Simulation summary

Within PBEsol+D3, trigonal GaAl2P3 (gallium aluminum phosphide) (space group P3m1) is found to have a volume of 20.3 A^3/atom.

Within rSCAN, PdNiSi2 (space group P21/m) (-0.75% biaxial strain in the (001) plane) is found to have a near-Fermi-level density of states (DOS, window half-width ≈ 0.2 eV) of 0.303 states/eV per atom.

WMoB4 (space group P-3m1) (P-3m1 order with 14% unlike pairs) was studied in MACE-MPA-0 (machine-learned potential), where its volume equals 9.3 A^3/atom.

hexagonal close-packed Mg was studied in r2SCAN+D3(BJ) (remark: doubtful), where its average band velocity magnitude at EF equals 9.176 10⁵ m/s.

Within PET-MAD-S 1.6+D3(BJ) (machine-learned potential), spinel Sn3N4 is found to have a K0 of 191 GPa. Experiment gives it a bulk modulus of 149 GPa (γ, spinel, equation of state).

Within DFT-LDA, orthorhombic AlB5N6 (space group Amm2) (1.5 GPa) is found to have a calculated minimum direct energy gap of 2.806 eV.

Within SCAN, trigonal InGa5N6 (indium gallium nitride) (space group P31m) (under biaxial strain of +2% in the (10-10) plane) is found to have a calculated minimum direct energy gap of 1.385 eV.

trigonal Sn2Pb3Si3 (tin lead silicide) (space group P3m1) was studied in DFT-LDA, where its volume equals 29.7 A^3/atom.

A 2D slab of InSbTe3 (cell parameters taken from BiSbTe3) was studied in r2SCAN meta-GGA, where its calculated electronic band gap equals 0.00 eV.

trigonal In2NSb (space group P3m1) was studied in PBEsol+D3(BJ) (remark: doubtful), where its near-Fermi-level density of states (DOS, window half-width ≈ 0.2 eV) equals 0.251 states/eV per atom and its average band velocity magnitude at EF equals 8.082 10⁵ m/s.

SnGe2Si5 (space group R3m) was studied in DFT-LDA (remark: doubtful: the gap is so narrow that the bands may be crossed or inverted), where its calculated electronic band gap equals 0.14 eV.

Within DFT-LDA, ScRuGe (space group P-62m) (-2.4% biaxial strain in the (0001) plane) is found to have a mean in-plane stress σ∥ (positive = tensile) of -6.364 GPa.

NaLaO2 (space group I41/amd) was studied in GGA-PBE, where its lowest ω_opt(Γ) (< 0 if imaginary) equals 79.93 1/cm.

monoclinic ScSb3Se3Te3 (space group Cm) (1 GPa) was studied in DFT-LDA (remark: doubtful: the gap is so narrow that the bands may be inverted), where its reciprocal of the direction-averaged inverse hole effective mass equals 0.183 m₀.

Within DFT-LDA, MoReS4 (space group P-3m1) (at 0.5 GPa) is found to have a volume of 16.4 A^3/atom.

Within WC, trigonal Zn2SeTe (space group P3m1) is found to have a me* of 0.06 m₀.

Within optB86b-vdW, TiZrS2Se2 (space group P3m1) is found to have a volume of 22.0 A^3/atom.

tetragonal Sr3ZrHf2O9 (strontium zirconium hafnium oxide) (space group P4/mmm) was studied in GGA-PBEsol, where its volume equals 13.9 A^3/atom.

Within MACE-MPA-0 (machine-learned potential), ZnSe (space group R3m) (+1.5% biaxial strain in the (0001) plane) is found to have a volume of 24.3 A^3/atom. In the lab, unstrained ZnSe (F-43m) shows a volume of 22.55 Å³/atom (diffraction).

BiGe2SbTe5 (space group P3m1) was studied in rVV10, where its formation energy from the elements equals -0.14 eV per atom.

La2FeAlO6 (space group Fm-3m) was studied in GGA-PBE (remark: not the ground state), where its calculated electronic band gap equals 0.00 eV.

Co3PtSi4 (space group R3) (+1% uniaxial strain along [0001]) was studied in GGA-PBEsol, where its calculated electronic band gap equals 0.00 eV.

IrCuAl (space group C2/m) was studied in r2SCAN meta-GGA, where its unit-cell parameter a equals 8.709 Å, its b equals 4.214 Å, its unit-cell edge length c equals 5.019 Å, its ρ_calc equals 11.85 g/cm³, its mean NN distance equals 2.503 Å and its β angle of the conventional unit cell equals 120.7 °.

tetragonal Ti2Rh3Co3 intermetallic (space group P-4m2) was studied in GGA-PBE, where its calculated electronic band gap equals 0.00 eV.